Simulation summary

Task: estimate the r²SCAN result for vulcanite CuTe [Pmmn].
Answer: lattice constant a 3.315 Å, lattice constant b 3.963 Å and lattice constant c 7.353 Å
Experiment gives it a = 3.155, b = 4.092, c = 6.956 Å (diffraction, on the paper's own axes).

Task: estimate the optB86b-vdW result for marcasite-type osmium diantimonide.
Answer: calculated band gap 0.36 eV
In experiments on OsSb2 (Pnnm), the band gap is 0.2 eV.

Q: What does G0W0 from r²SCAN give for Hg<sub>3</sub>AsS<sub>4</sub>Br [P6<sub>3</sub>mc, No. 186] (at the r²SCAN equilibrium geometry)?
A: The calculated band gap is 2.65 eV.
Experimentally, it has an optical gap of 2.43 eV (taken as an indirect gap, at room temperature, from a Tauc plot of absorption, on a single crystal).

Task: estimate the r²SCAN+D3 result for brucite Mg(OH)2 [P-3m1] (remark: without LO-TO splitting).
Answer: highest zone-center phonon 3839 cm-1
Experiment gives Mg(OH)2 (P-3m1) a highest zone-centre phonon of 3698 cm⁻¹ (brucite, A2u O-H stretching mode, IR-active).

Task: estimate the HSE result for CsLaP<sub>4</sub>O<sub>12</sub> [P2<sub>1</sub>, No. 4] (at the r²SCAN equilibrium geometry).
Answer: calculated band gap 7.18 eV

Q: What does r²SCAN+rVV10 give for hexagonal magnesium diboride (remark: without LO-TO splitting)?
A: The highest zone-center phonon is 708 cm-1.

Q: What does r²SCAN+D4 give for NbN [Fm-3m]?
A: The elastic constant C33 is 719 GPa, the elastic constant C44 is 75.7 GPa and the elastic constant C66 is 75.7 GPa.
When it is measured, the C44 is 117 GPa (295 K, neutron scattering).

Q: What does PBE0 give for NaBa<sub>4</sub>Sb<sub>3</sub>O<sub>12</sub> [Im-3m, No. 229]?
A: The formation energy is -2.20 eV/atom.

Task: estimate the rVV10 result for YNiGe<sub>3</sub> [Cmmm, No. 65].
Answer: lattice constant a 4.159 Å, lattice constant b 21.852 Å and lattice constant c 4.136 Å
Experimentally, YNiGe3 (Cmmm) has a = 4.054, b = 21.52, c = 4.062 Å (orthorhombic SmNiGe3-type, 300 K, Cmmm setting, powder x-ray diffraction with Si reference, on the paper's own axes).

Q: What does r²SCAN+rVV10 give for barium nickel tantalate [P-3m1, No. 164]?
A: The spin moment of Ni is 1.69 μB.

Q: What does r²SCAN0 give for tetrapotassium hexaniobate [Pna2<sub>1</sub>, No. 33] (at the r²SCAN equilibrium geometry)?
A: The calculated band gap is 5.40 eV.
As measured, it has a band gap of 3.4 eV (layered structure).

Q: What does SCAN give for gray tin (elemental tin)?
A: The volume is 35.0 Å³/atom.
In the lab, Sn (Fd-3m) shows a volume of 34.19 Å³/atom (diffraction).